Bi2InSbTe6 (Cm); PET-OMAD-S+D3(BJ) (machine-learned potential); bulk modulus K 46 GPa
As2 Bi1 Ga3 (No. 1), Zn-on-Ga substitution (ZnGa) (site 5 of 6), substitution level 1/12; PBE (remark: doubtful); substitutional energy 0.20 eV
MnFeNi intermetallic (No. 47); r2SCAN; electronic density of states near the Fermi level (within about 0.2 eV) 0.993 states/eV per atom; spin polarization near the Fermi level -3.51 %; maximum local spin moment 2.899 Bohr magnetons
lead bromide (PbBr$_{2}$) (No. 64), nanosheet, N = 4 layers; LDA; valence band maximum below the vacuum level 6.87 eV
RuNiAl2 (Fm-3m), Au substituting for Ni, 1 in 8; rev-vdW-DF2 (remark: doubtful: it includes the strain energy of another functional's geometry); substitutional energy 1.09 eV
rubidium zinc arsenide (RbZn$_{4}$As$_{3}$) (No. 123), Sr-on-Rb substitution (SrRb), substitution level 1/4; r2SCAN; substitutional energy -0.22 eV
Pd1 Pt1 Se2 Te2 (No. 6), nanosheet, number of layers: 1; PBE+D3(BJ) (remark: doubtful); valence band maximum below the vacuum level 5.44 eV
hafnium zirconium nitride (Hf$_{3}$ZrN$_{4}$) (No. 166), (11$\bar{2}$0) facet, 8.0-Å-thick slab; PBE; surface energy γ 2.66 J m⁻²
1T-PtSe2 (P-3m1), sheet, 3 layers; rev-vdW-DF2; E$_{vac}$ − E$_{CBM}$ 4.88 eV
magnesium zinc oxide (MgZnO$_{2}$) (No. 156), (11$\bar{2}$0) facet, 4.9-Å-thick slab; PBE; valence band maximum below the vacuum level 5.21 eV
calcium titanium manganese oxide (Ca$_{2}$Ti$_{2}$MnO$_{8}$) (No. 12), neutral F at an interstitial site ($\mathrm{F_{i}}$), 26-site supercell; PBE; net μ$_{spin}$ per cell 5 Bohr magnetons; maximum local spin moment 2.590 Bohr magnetons
potassium molybdenum telluride (KMo$_{3}$Te$_{3}$) (No. 176), (0001) facet, 9.1-Å-thick slab; PBE (remark: doubtful: it includes the strain energy of another functional's geometry); surface energy γ 0.76 J m⁻²
β-Zn$_{2}$V$_{2}$O$_{7}$ (No. 12); r2SCAN; enthalpy of formation -2.25 eV/atom
C2 Si1 Ti1 (No. 186); PBEsol; cell volume per atom 11.6 Å³ per atom
SnO (Pmn21), sheet, 1 layer; HSE06@PBE; calculated bandgap 3.32 eV [expt.: SnO (P4/nmm): optical gap = 4.2 eV (nanostructure, 1 layer, electron energy-loss onset)]
As1 In2 P1 (No. 122); PBE; a-axis length 6.074 Å; c-axis length 12.13 Å; theoretical density 4.979 g/cm^3; avg. NN distance r$_{NN}$ 2.610 Å; separation of the closest pair of atoms 2.590 Å